## Zr3RhCo2Ga3, (10-10) film, about 12 Å thick (on the ordered crystal's own axes), with Mn for the outermost Co
r²SCAN results
remark: doubtful: the cells may be in different spin or electronic states, so their differences needn't come from the stated change
E$_{vac}$ − E$_F$: 3.93 eV

## CrCo$_2$ (space group Cmcm)
HSE12s results
calculated bandgap: 0.00 eV

## SbAsSSe$_2$ (space group Cm)
HSE06+D3(BJ) results
remark: doubtful: it includes the strain energy of another functional's geometry
mixing energy relative to Sb$_2$SSe$_2$ and As$_2$SSe$_2$ in the R$\bar{3}$m structure: 1.128 meV/atom

## beta-cristobalite SiO2 (space group I-42d), Cr substituting for Si, 1 in 16
PBEsol results
ΔE$_{sub}$: 4.05 eV

## GeSi2 (space group P2/m), P substituting for Si (next to 2 Ge and 2 Si), 1 in 16
PBEsol results
ΔE$_{sub}$: 0.23 eV

## ordered Mg$_{0.2}$Cd$_{0.8}$O (001) (space group I4/mmm), 11.5 Å film
LDA results
remark: doubtful: it includes the strain energy of another functional's geometry
surface energy per unit area: 0.96 J m-2

## Au$_7$Ag$_5$ (space group C2/m)
EAM (force field) results
remark: without LO-TO splitting
maximum zone-center phonon frequency (no LO-TO splitting): 166 cm-1

## CoNi (001) (space group Pnma), 9.9 Å film
r²SCAN results
surface energy per unit area: 2.72 J m-2

## Mn$_3$B$_2$ (101) (space group P4/mbm), 3.8 Å film
PBEsol results
remark: doubtful
mean density of states in a window of roughly ±0.2 eV centred on E$_F$: 0.825 states/eV per atom
electron spin polarization in an energy window around E$_F$: -6.38 %
maximum spin magnetic moment on a single atom: 2.969 μ_B

## RuCo$_4$Cu$_9$ (space group P$\bar{6}$m2)
LDA results
mean density of states in a window of roughly ±0.4 eV centred on E$_F$: 0.899 states/eV per atom
electron spin polarization in an energy window around E$_F$: -45.70 %
maximum spin magnetic moment on a single atom: 1.415 μ_B

## CdGeAsP (space group P1)
PET-OMAD-S (machine-learned potential) results
mixing energy relative to CdGeP$_2$ and CdGeAs$_2$ in the Cm structure: 4.282 meV/atom

## NpSi (001) (space group Cmcm), 6.8 Å film
HSE06 results
remark: doubtful: it includes the strain energy of another functional's geometry
surface energy per unit area: 1.32 J m-2

## CaNb$_2$O$_6$ (space group C2/m)
LDA results
remark: doubtful: it includes the strain energy of another functional's geometry
formation energy from the elements: -3.24 eV atom⁻¹
experiment: CaNb2O6 (Pbcn): formation enthalpy -2664 kJ/mol (powder, 298.15 K)

## Sc4IrCoNi2 (space group R-3m), (11-20) surface, 4.4 Å film
GAM results
remark: doubtful: it includes the strain energy of another functional's geometry
surface energy per unit area: 1.61 J m-2

## RbKAlF$_5$ (space group Pmmm)
HSE06 results
calculated widest gap in the density of states around E$_F$: 8.482 eV
calculated HOMO-LUMO energy gap ΔE$_{HL}$: 8.482 eV

## Pb$_4$GeTe$_5$ (110) (space group I4), 21.3 Å film
HSE06 results
calculated lowest direct band-gap energy E$_{dir}$: 1.403 eV